Calculated properties

Crystal & Symmetry & Case & observed & Functional & Remark & Result \\
\hline
TaW2MoAs4 & Pmm2 & - & - & PBEsol & - & minimum optical phonon frequency ω_min at the Γ point (imaginary modes negative) 74.06 cm⁻¹; electron-phonon interaction constant lambda 0.322; electronic mean free path at T = 300 K 6.241 nm \\
Ba2Bi2O2Te3 & C2/m & - & - & r²SCAN & - & formation energy per atom -1.6 eV per atom \\
K2TaNbO6 & Imm2 & - & - & r2SCAN+rVV10 & - & calculated minimum direct band gap 2.474 eV \\
TaRh2Cu & Fm-3m & - & - & PBEsol & - & formation energy per atom -0.4 eV per atom \\
ordered Ge0.875Si0.125 & Cm & - & - & GFN1-xTB (tight binding) & without LO-TO splitting & top zone-centre optical mode 310 cm⁻¹ \\
C40 vanadium disilicide & P6222 & shear strain of +2.25% between the [11-20] and [1-100] directions & unstrained VSi2 (P6222): band gap 0 eV (a metal, no gap) & HSE12s & - & calculated band-gap energy 0.0 eV \\
ordered Ta2W0.5Mo0.5Ag & Amm2 & - & - & PET-OMAD-S (machine-learned potential) & - & bulk elastic modulus 201 GPa \\
HfSeH2 & R-3m & - & - & MACE-MPA-0+D3(BJ) (machine-learned potential) & - & minimum optical phonon frequency ω_min at the Γ point (imaginary modes negative) 49.45 cm⁻¹ \\
Ni5AuSn6 & R-3 & - & - & PET-OMat-S (machine-learned potential) & - & cell volume per atom 18 Å^3/atom \\
ordered Ge0.5Si0.5O2 & Cmmm & - & - & HSE06 & - & calculated minimum direct band gap 5.260 eV \\
Tl2SBr2Cl4 & I4/mmm & - & - & r²SCAN & - & harmonic average of the effective mass of holes over crystal directions 3.609 m_e; highest phonon frequency at q = 0 for the cell used in the calculation 328.7 cm⁻¹ \\
SrPb2O2I2 & C2/m & +3% biaxial strain in the (001) plane, other dimensions held & - & rVV10 & - & minimum optical phonon frequency ω_min at the Γ point (imaginary modes negative) 33.33 cm⁻¹ \\
ScHf2N & Cmmm & - & - & PBEsol & - & ν_VRH 0.310; polycrystalline longitudinal sound velocity 4.403 km/s; speed of sound (shear waves, polycrystal) 2.310 km/s; elastic Debye temperature θD 297.5 K \\
Zn3PCl3 & Pm & - & - & r²SCAN & - & electron band mass 0.30 m_e \\
potassium aluminate & Pna21 & - & - & r²SCAN & without LO-TO splitting & top zone-centre optical mode 915 cm⁻¹ \\
Z-phase NbCrN & - & shear strain of +4.5% between the [100] and [001] directions & - & LAK & - & average DOS within approximately ±0.2 eV of the Fermi level 0.372 states/eV per atom \\
Hf3Zn2In & P4/mmm & -0.5% uniaxial strain along [001] & - & r²SCAN & - & average transverse strain 0.203 % \\
Sn2GeSi & Fmm2 & -1% biaxial strain in the (100) plane & - & r2SCAN+D3(BJ) & - & calculated band-gap energy 0.0 eV \\
Y2SiMoO8 & I-4 & (001) plane strained biaxially by +2.4%, remaining dimensions unchanged & - & r²SCAN & - & ⟨dNN⟩ 1.835 Å; shortest Mo nearest-neighbour distance 1.786 Å; longest Mo bond length in the first coordination shell 1.786 Å \\
ordered HgAl0.5Ga1.5Se2 & Cm & - & - & PBEsol & doubtful & electron band mass 0.32 m_e \\
TiZrSn2Bi2 & P4mm & - & - & LDA & without LO-TO splitting & top zone-centre optical mode 223 cm⁻¹ \\
Y3LuB4 & Cm & - & - & MACE-MPA-0 (machine-learned potential) & - & minimum optical phonon frequency ω_min at the Γ point (imaginary modes negative) 80.37 cm⁻¹ \\
RuCd2 & P4/mmm & - & - & HSE06 & - & formation energy per atom 0.2 eV per atom \\
Se5S3 & P1 & - & - & LDA & without LO-TO splitting & top zone-centre optical mode 401 cm⁻¹ \\
Ir2PdLi3 & Cmmm & - & - & PBEsol & without LO-TO splitting & top zone-centre optical mode 540 cm⁻¹ \\
Ga5N2As2Sb & R3m & (0001) in-plane biaxial strain of +2% & - & r²SCAN & - & minimum optical phonon frequency ω_min at the Γ point (imaginary modes negative) 40.31 cm⁻¹ \\
CaPd2Zn2 & I4/mmm & - & - & PET-MAD-S 1.6 (machine-learned potential) & - & cell volume per atom 19 Å^3/atom \\
YScAl6 & P-6m2 & - & - & r²SCAN & - & average DOS within approximately ±0.2 eV of the Fermi level 0.346 states/eV per atom \\
ordered Cd0.75Zn0.25O & Pm & shear strain of +1.8% between the [001] and [010] directions & unstrained Cd0.75Zn0.25O (alloy, Fm-3m): optical gap 2.8 eV & SOGGA11-X & - & calculated minimum direct band gap 3.185 eV \\
Zr2PdSb3 & P-4m2 & - & - & HSE06 & doubtful: it includes the strain energy of another functional's geometry & formation energy per atom -0.7 eV per atom \\
AlB2N3 & Cm & - & - & rev-vdW-DF2 & - & minimum optical phonon frequency ω_min at the Γ point (imaginary modes negative) 153.1 cm⁻¹; average lattice thermal conductivity at 300 K 162.7 W m-1 K-1; isotopically pure lattice thermal conductivity κ_pure at 300 K, averaged over x, y and z 169.7 W m-1 K-1 \\
MnP-type nickel monosilicide & Pnma & -1% uniaxial deformation along [001] & - & r²SCAN & - & electron-phonon interaction constant lambda 0.219; electronic mean free path at T = 300 K 15.15 nm \\